α-NaFeO2-type lithium indium diselenide
functional: PBE+rVV10L
computed smallest valence-to-conduction band gap at the same k-point: 0.996 eV
expt.: LiInSe2 (orthorhombic, Pna21): band gap 2.86 eV (direct)

Sr2HfSnO6 (P4/m)
functional: DFT (PBEsol)
computed smallest valence-to-conduction band gap at the same k-point: 3.945 eV

ordered Mg0.125Zn0.875Te (Pm, monoclinic), +0.8% strain applied along the [100] axis
functional: DFT (PBEsol)
computed smallest valence-to-conduction band gap at the same k-point: 1.241 eV

Ba2TiSnO6 (P4/mmm, tetragonal), (001) biaxial strain, ε = +3%
functional: r2SCAN+rVV10
computed smallest valence-to-conduction band gap at the same k-point: 2.379 eV

MgCd2O3 (P-3m1), +2% biaxial strain in the (0001) plane
functional: GLLB-SC
computed smallest valence-to-conduction band gap at the same k-point: 1.910 eV

ordered Hf0.5Ti0.5S2 (P-3m1, trigonal), (0001) biaxial strain, ε = +1%
functional: DFT (PBE)
remark: doubtful: the gap is so narrow that the bands may be crossed or inverted
computed smallest valence-to-conduction band gap at the same k-point: 0.279 eV

CaMg3H8 (Immm, orthorhombic), pressure: 3 GPa
functional: DFT (PBEsol)
computed smallest valence-to-conduction band gap at the same k-point: 3.081 eV

BaPbHfZrO6 (Pmmm, orthorhombic), uniaxial ε_[010] = +2%, ε⊥ = 0
functional: HSE06@PBE
computed smallest valence-to-conduction band gap at the same k-point: 4.815 eV

ordered Cd0.25Zn0.75S (P3m1, trigonal)
functional: PBE+D3
computed smallest valence-to-conduction band gap at the same k-point: 1.645 eV
expt.: Cd0.25Zn0.75S (alloy, P63mc): band gap 3.2 eV (film, optical absorption)

LiPb2ReO6 (Fm-3m, cubic)
functional: DFT (PBEsol)
computed smallest valence-to-conduction band gap at the same k-point: 1.508 eV

ordered Sr2AlTa0.5Nb0.5O6 (I4/mmm, tetragonal)
functional: HSE06@PBE
computed smallest valence-to-conduction band gap at the same k-point: 2.770 eV

ordered In0.2Al0.8As0.8Sb0.2 (Imm2, orthorhombic), -2.4% strain applied along the [100] axis
functional: DFT-LDA
computed smallest valence-to-conduction band gap at the same k-point: 0.801 eV